DFT results

InSbTe3 in R3m, sheet, 3 layers | PBE+D3 (remark: doubtful) | work function Φ 4.5 eV
T′-phase La2CuO4(100) surface, d_slab = 9.9 Å | optB88-vdW | work function Φ 4.5 eV
MoReS2Se2 in Cm, #8, 2D slab, 1 ML | PBE+rVV10L (remark: doubtful) | work function Φ 4.1 eV
Ta2NbC3(001) surface in I4/mmm, #139, d_slab = 20.0 Å | DFT-PBE | work function Φ 3.7 eV
pyrite-type PdSe2(001) surface, d_slab = 9.2 Å | DFT (LDA) | work function Φ 5.0 eV; vs expt.: PdSe2 (puckered pentagonal layered, Pbca): work function 4.88 eV (film, 20 layers, Kelvin probe force microscopy)
ZrTi2Se6, 2D slab | DFT-PBE | work function Φ 5.3 eV
Fe2AsCl, 2D slab | DFT-HSE06 (remark: doubtful: this k-mesh is coarse for a metal) | work function Φ 5.2 eV
CoCuAl2(100) surface in Pmn2_1, #31, d_slab = 8.3 Å | DFT-PBE | work function Φ 4.6 eV